Measurements on Ni2HfGa (Fm-3m) find a = 6.045 Å (diffraction). r²SCAN gives Ni2HfGa in Fm-3m a lattice parameter a of 6.025 Å.
Experimentally, Ba3Zr2S7 (P42/mnm) has a = 7.079, c = 25.437 Å (n=2 Ruddlesden-Popper, with octahedral rotation, single crystal, single-crystal X-ray diffraction). vdW-DF3-opt2 gives Ruddlesden-Popper Ba₃Zr₂S₇ in P4₂/mnm a lattice parameter a of 7.081 Å and a lattice constant c of 25.223 Å.
r2SCANh predicts that Rb2CO3 in P21/c has a lattice parameter a of 5.855 Å, a lattice parameter b of 10.025 Å, a lattice constant c of 7.394 Å and a lattice parameter β of 98.19 deg.
Measurements on RbInS2 (C2/c) find a = 11.065, b = 11.064, c = 15.58 Å (single crystal, 153 K, single-crystal X-ray diffraction, on the paper's own axes). optB88-vdW predicts that RbInS2 in C2/c has a lattice parameter a of 11.154 Å, a lattice parameter b of 11.155 Å, a lattice constant c of 15.669 Å and a lattice parameter β of 100.28 deg.
When CsSnI3 (Pnma) is measured, a = 10.35, b = 4.763, c = 17.684 Å (300 K, X-ray diffraction, on the paper's own axes). PBE0 predicts that CsSnI₃ (cesium tin iodide) in Pnma (remark: it relaxed far from the starting structure) has a lattice parameter a of 8.908 Å, a lattice parameter b of 12.451 Å and a lattice constant c of 8.606 Å.
In experiments on Cu3PS4 (Pmn21), a = 7.289, b = 6.334, c = 6.083 Å (single crystal, 296 K, single-crystal XRD, on the paper's own axes). SCAN predicts that Cu₃PS₄ in Pmn2₁ has a lattice parameter a of 7.213 Å, a lattice parameter b of 6.269 Å and a lattice constant c of 6.019 Å.
Experiment gives Fe3Ga (Fm-3m) a = 5.812 Å. PBE+D3 predicts that D03 Fe₃Ga in Fm-3m has a lattice parameter a of 5.699 Å.
Measurements on Sr3Cu2Sc2O5S2 (I4/mmm) find a = 4.07, c = 26.02 Å (powder X-ray diffraction). r²SCAN predicts that Sr₃Cu₂Sc₂O₅S₂ in I4/mmm has a lattice parameter a of 4.072 Å and a lattice constant c of 25.923 Å.
revPBE gives LiV₃O₈ (lithium vanadium oxide) in P2₁/m a lattice parameter a of 7.167 Å, a lattice parameter b of 3.589 Å, a lattice constant c of 12.024 Å and a lattice parameter β of 104.91 deg.
Experimentally, NaInSe2 (R-3m) has a = 3.972, c = 20.89 Å (CsCl2I type). vdW-DF3-opt2 predicts that NaInSe₂ (sodium indium selenide) in R-3m has a lattice parameter a of 3.999 Å and a lattice constant c of 20.861 Å.
LDA gives LiBH₄ in Pnma a lattice parameter a of 6.864 Å, a lattice parameter b of 4.200 Å and a lattice constant c of 6.390 Å.
As measured, CdSnAs2 (I-42d) has a = 6.093 Å. HSE06+D3 predicts that chalcopyrite CdSnAs₂ has a lattice parameter a of 6.058 Å and a lattice constant c of 11.841 Å.
In experiments on ScN (Fm-3m), a = 4.502 Å (rocksalt). HSE06 predicts that B1 ScN has a lattice parameter a of 4.489 Å.
As measured, CsPbI3 (Pnma) has a = 10.434, b = 4.79, c = 17.761 Å (293 K, diffraction, on the paper's own axes). RPBE gives gamma-CsPbI₃ in Pnma a lattice parameter a of 9.279 Å, a lattice parameter b of 12.974 Å and a lattice constant c of 9.061 Å.
Measurements on LuFe2 (Fd-3m) find a = 7.215 Å (MgCu2 type). r2SCAN0 predicts that C15 LuFe₂ has a lattice parameter a of 7.485 Å.
r2SCAN0 predicts that KAg₂SbS₃ in P-1 has a lattice parameter a of 6.808 Å, a lattice parameter b of 9.411 Å, a lattice constant c of 11.027 Å, a lattice angle α of 91.30 deg, a lattice parameter β of 92.74 deg and a unit-cell parameter γ of 90.17 deg.
Experiment gives Hf3N4 (I-43d) a = 6.701 Å (powder X-ray diffraction). revPBE+D3 gives cubic Hf₃N₄ a lattice parameter a of 6.667 Å.
In the lab, Ni2HfAl (Fm-3m) shows a = 6.08 Å. BEEF-vdW predicts that L21 Ni₂HfAl has a lattice parameter a of 6.110 Å.
Experiment gives NiS (R3m) a = 9.616, c = 3.152 Å (millerite, 298 K, X-ray diffraction). HSE06 predicts that millerite (NiS) in R3m has a lattice parameter a of 9.879 Å and a lattice constant c of 3.158 Å.
AM05 gives CaAlSiN₃ in Cc a lattice parameter a of 9.866 Å, a lattice parameter b of 5.654 Å, a lattice constant c of 5.035 Å and a lattice parameter β of 90.13 deg.
When FeSO4·H2O (C2/c) is measured, a = 7.04, b = 7.576, c = 7.745 Å (single crystal, 113 K, single-crystal XRD, on the paper's own axes). rev-vdW-DF2 gives kieserite-type FeSO₄·H₂O a lattice parameter a of 6.976 Å, a lattice parameter b of 7.672 Å, a lattice constant c of 7.595 Å and a lattice parameter β of 116.15 deg.
Experimentally, Ba4Ru3O10 (Cmce) has a = 5.759, b = 13.228, c = 13.034 Å (single crystal, 20 K, synchrotron single-crystal X-ray diffraction, on the paper's own axes). HSE06+D3 gives Ba₄Ru₃O₁₀ (barium ruthenium oxide) in Cmce a lattice parameter a of 5.714 Å, a lattice parameter b of 13.097 Å and a lattice constant c of 12.897 Å.
In experiments on VCl2 (P-3m1), a = 3.601, c = 5.835 Å (CdI2 type). B3LYP predicts that CdI2-type VCl₂ in P-3m1 (remark: it relaxed far from the starting structure) has a lattice parameter a of 3.686 Å and a lattice constant c of 9.674 Å.
Experimentally, Ti3SiC2 (P63/mmc) has a = 3.065, c = 17.635 Å (diffraction). PBE+D3 gives α-Ti₃SiC₂ a lattice parameter a of 3.037 Å and a lattice constant c of 17.528 Å.